Computed values

Nb3Si5C8 (P3m1), at 2 GPa / PBEsol / density of states within about 0.4 eV of the Fermi energy: 0.350 states/eV per atom
TiCoSi (Pnma), -2% uniaxial strain along [100] / vdW-DF3-opt2 / density of states within about 0.4 eV of the Fermi energy: 0.772 states/eV per atom
IrCoCu2Al6 (P-3m1), P-3m1 order with 33% unlike pairs / PBEsol / density of states within about 0.4 eV of the Fermi energy: 0.286 states/eV per atom / energy relative to the P3m1 ordering: 0.159 meV atom⁻¹
SrCa2Pt9 (R-3m) / r2SCAN / density of states within about 0.4 eV of the Fermi energy: 0.533 states/eV per atom
TaNb2Ni2Al7 (Cm), -1.5% uniaxial strain along [010] / BEEF-vdW / density of states within about 0.4 eV of the Fermi energy: 0.618 states/eV per atom / energy difference ΔE with respect to the unstrained lattice: 2.836 meV atom⁻¹ / tension-positive uniaxial stress: -3.941 GPa
Ti2NbCu6Al3 (P4/mmm), -1% biaxial strain in the (001) plane / r2SCAN / density of states within about 0.4 eV of the Fermi energy: 0.473 states/eV per atom / spin polarisation of the electronic states near the Fermi level: 9.48 % / largest local spin magnetic moment μ_spin: 0.763 μB
monostrontium ruthenate (P6_3/mmc) / r2SCAN / density of states within about 0.4 eV of the Fermi energy: 0.619 states/eV per atom
TiCu3Al8 (C222), at 3 GPa / r2SCAN / density of states within about 0.4 eV of the Fermi energy: 0.364 states/eV per atom
In5GaSe8 (I-4), on the lattice of In5GaS8 / WC / density of states within about 0.4 eV of the Fermi energy: 0.206 states/eV per atom
9R-BaRuO3 (R-3m), -2% biaxial strain in the (0001) plane / MS1 / density of states within about 0.4 eV of the Fermi energy: 0.567 states/eV per atom
TiIrSi (Pnma), +1% uniaxial strain along [001] / PBEsol / density of states within about 0.4 eV of the Fermi energy: 0.648 states/eV per atom / energy difference ΔE with respect to the unstrained lattice: 1.328 meV atom⁻¹ / tension-positive uniaxial stress: 3.016 GPa
ZrNbSe3Te (Pm), +3% biaxial strain in the (001) plane / HSE06 / density of states within about 0.4 eV of the Fermi energy: 0.468 states/eV per atom
CrAu2 (Pnma) / r2SCAN / density of states within about 0.4 eV of the Fermi energy: 0.490 states/eV per atom / largest local spin magnetic moment μ_spin: 3.798 μB
Sc4Mn4PbSi3 (I4mm), spins alternating (101) planes / r2SCAN / density of states within about 0.4 eV of the Fermi energy: 0.649 states/eV per atom / largest local spin magnetic moment μ_spin: 2.341 μB
Ag2Sn2SiGeSe8 (C2), -3% biaxial strain in the (010) plane, other dimensions held / r2SCAN / density of states within about 0.4 eV of the Fermi energy: 0.358 states/eV per atom / energy difference ΔE with respect to the unstrained lattice: 8.489 meV atom⁻¹ / avg. in-plane stress (+ = tension): -1.652 GPa
VWS4 (C2/m) / HSE06+D3(BJ) / density of states within about 0.4 eV of the Fermi energy: 0.290 states/eV per atom
CaCu2O3 (Pmmn), +1% biaxial strain in the (001) plane / r2SCAN+D3(BJ)-ATM / density of states within about 0.4 eV of the Fermi energy: 0.282 states/eV per atom / energy difference ΔE with respect to the unstrained lattice: 1.559 meV atom⁻¹ / avg. in-plane stress (+ = tension): 2.024 GPa
NpH3 (P-3m1), +2.4% biaxial strain in the (0001) plane / PBEsol / density of states within about 0.4 eV of the Fermi energy: 1.160 states/eV per atom / avg. in-plane stress (+ = tension): 4.678 GPa
Ga5AlN3As3 (P3m1), +1.2% biaxial strain in the (0001) plane / HSE06 / density of states within about 0.4 eV of the Fermi energy: 0.066 states/eV per atom
lanthanum copper oxide (Cmce) / TM / density of states within about 0.4 eV of the Fermi energy: 0.149 states/eV per atom
Y2NiGe3 (P6/mmm), +1.5% biaxial strain in the (11-20) plane / PBEsol / density of states within about 0.4 eV of the Fermi energy: 0.396 states/eV per atom / energy difference ΔE with respect to the unstrained lattice: 4.727 meV atom⁻¹ / avg. in-plane stress (+ = tension): 2.694 GPa
Mn3Sn2 (Pnma), -1.5% biaxial strain in the (001) plane / r2SCAN / density of states within about 0.4 eV of the Fermi energy: 0.640 states/eV per atom / spin polarisation of the electronic states near the Fermi level: -28.63 % / largest local spin magnetic moment μ_spin: 3.242 μB [lab value: unstrained Mn3Sn2 (Pnma): ordered moment 3 μB (powder, for Mn, neutron diffraction at low temperature)]
BaNb5O8 (P4/m), +1.5% biaxial strain in the (001) plane / mBEEF / density of states within about 0.4 eV of the Fermi energy: 0.170 states/eV per atom
Ni2Cu4Al9 (P-3m1), at 5 GPa / WC / density of states within about 0.4 eV of the Fermi energy: 0.228 states/eV per atom